* CsLiSe (No. 129): DFT-PBEsol lowest Γ-point phonon frequency excluding acoustic modes (imaginary reported as negative) 55.86 1/cm, relative permittivity ε_r (electronic contribution, averaged over directions) 4.602, directionally averaged linear coefficient of thermal expansion (CTE) at 300 K 29.88 ppm/K, CTE perpendicular to c at 300 K 31.85 ppm/K, linear expansion coefficient α_∥c at 300 K 25.92 ppm/K, average Grüneisen parameter at 300 K 1.320
* HfSnSe2Te2 (No. 164): r2SCAN+D3(BJ) lowest Γ-point phonon frequency excluding acoustic modes (imaginary reported as negative) 21.64 1/cm
* MgAl2Se4 (No. 66): DFT-PBEsol lowest Γ-point phonon frequency excluding acoustic modes (imaginary reported as negative) -69.14 1/cm
* KIF2 (No. 194), biaxially strained by -1.5% in the (10-10) plane: LDA+SOC lowest Γ-point phonon frequency excluding acoustic modes (imaginary reported as negative) -42.82 1/cm
* Cs2NaGaH6 (No. 225): DFT-r2SCAN lowest Γ-point phonon frequency excluding acoustic modes (imaginary reported as negative) 80.00 1/cm, relative permittivity ε_r (electronic contribution, averaged over directions) 3.747, static refractive index n(0) averaged over directions 1.936, Δn (n_e − n_o) 0.000
* AlFBrI (No. 160): SevenNet-l3i5+D3(BJ) (machine-learned potential) lowest Γ-point phonon frequency excluding acoustic modes (imaginary reported as negative) -197.8 1/cm
* Si3C2Ge (Imm2): MACE-MPA-0 (machine-learned potential) lowest Γ-point phonon frequency excluding acoustic modes (imaginary reported as negative) 151.1 1/cm
* RbYIn2I6 (No. 146): DFT-r2SCAN lowest Γ-point phonon frequency excluding acoustic modes (imaginary reported as negative) 25.51 1/cm, relative permittivity ε_r (electronic contribution, averaged over directions) 4.063, static refractive index n(0) averaged over directions 2.016
* Sc3RuAg2 (No. 123), +2% strain along the [001] axis, no transverse cell relaxation: HSEsol lowest Γ-point phonon frequency excluding acoustic modes (imaginary reported as negative) 76.82 1/cm
* Ag2In (Cm): DFT-PBEsol lowest Γ-point phonon frequency excluding acoustic modes (imaginary reported as negative) 60.66 1/cm
* ordered Cd0.5Hg0.25Zn0.25Se0.75S0.25 (No. 25), biaxially strained by -2.4% in the (001) plane: DFT-r2SCAN lowest Γ-point phonon frequency excluding acoustic modes (imaginary reported as negative) 16.70 1/cm
* MgCd2Se2Te (No. 44): PET-OMat-S (machine-learned potential) lowest Γ-point phonon frequency excluding acoustic modes (imaginary reported as negative) 42.87 1/cm
* Ge3N4 (P31c), +3.6% biaxial strain in the (11-20) plane: DFT-r2SCAN lowest Γ-point phonon frequency excluding acoustic modes (imaginary reported as negative) 121.8 1/cm, relative permittivity ε_r (electronic contribution, averaged over directions) 5.036, static refractive index n(0) averaged over directions 2.244 [experiment: unstrained Ge3N4 (Fd-3m): refractive index 2.4 (Brillouin scattering combined with laser ultrasonics)]
* ordered Na0.5Li0.5AuPbTe2 (No. 3), -2% uniaxial deformation along [100]: PET-OMat-S (machine-learned potential) lowest Γ-point phonon frequency excluding acoustic modes (imaginary reported as negative) 24.20 1/cm
* EuMg2Au (No. 63): DFT-PBEsol lowest Γ-point phonon frequency excluding acoustic modes (imaginary reported as negative) 51.90 1/cm
* ordered CdSe0.2Te0.8 (No. 160), biaxially strained by -2% in the (0001) plane: DFT-HSE06 lowest Γ-point phonon frequency excluding acoustic modes (imaginary reported as negative) 21.72 1/cm
* L12 PtCo3: DFT (LDA) lowest Γ-point phonon frequency excluding acoustic modes (imaginary reported as negative) 124.3 1/cm
* ScInS3 (No. 11), -0.75% uniaxial deformation along [010]: r2SCAN+D3(BJ) lowest Γ-point phonon frequency excluding acoustic modes (imaginary reported as negative) 28.06 1/cm
* MoVS4 (P-6m2): rVV10 lowest Γ-point phonon frequency excluding acoustic modes (imaginary reported as negative) 29.65 1/cm
* KInSe (No. 63): DFT-HSE06 lowest Γ-point phonon frequency excluding acoustic modes (imaginary reported as negative) -38.82 1/cm
* YZn2Ga2 (No. 139), under 3 GPa: SevenNet-l3i5 (machine-learned potential) lowest Γ-point phonon frequency excluding acoustic modes (imaginary reported as negative) 51.26 1/cm
* HfPd2P2 (No. 164): PET-OMat-S (machine-learned potential) lowest Γ-point phonon frequency excluding acoustic modes (imaginary reported as negative) 112.3 1/cm
* ordered K2Si0.5Ge0.5P2 (No. 23): DFT (LDA) lowest Γ-point phonon frequency excluding acoustic modes (imaginary reported as negative) 76.47 1/cm
* AuFe2Zn (P4/mmm): DFT-HSE06 lowest Γ-point phonon frequency excluding acoustic modes (imaginary reported as negative) 107.0 1/cm